ZrP2 (Pnma): theory against experiment

Density
- calculated, r2SCAN+rVV10: 5.07 g/cm³
- calculated, GGA-PBEsol: 5.227 g/cm³
- calculated, r²SCAN: 5.03 g/cm³
- calculated, LDA: 5.31 g/cm³
- calculated, GGA-PBE: 5.047 g/cm³
- lab: 5.098 g/cm³ (X-ray)

Volume
- calculated, MACE-MPA-0 (machine-learned potential): 16.23 Å³/atom
- calculated, r2SCAN+rVV10: 16.72 Å³/atom
- calculated, GGA-PBEsol: 16.22 Å³/atom
- calculated, r²SCAN: 16.84 Å³/atom
- calculated, GGA-PBE: 16.8 Å³/atom
- calculated, PET-OMat-S (machine-learned potential): 16.81 Å³/atom
- calculated, PET-MAD-S 1.6 (machine-learned potential): 16.79 Å³/atom
- calculated, LDA: 15.95 Å³/atom
- calculated, SevenNet-0 (machine-learned potential): 16.86 Å³/atom
- calculated, SevenNet-l3i5 (machine-learned potential): 16.9 Å³/atom
- lab: 16.69 Å³/atom (diffraction)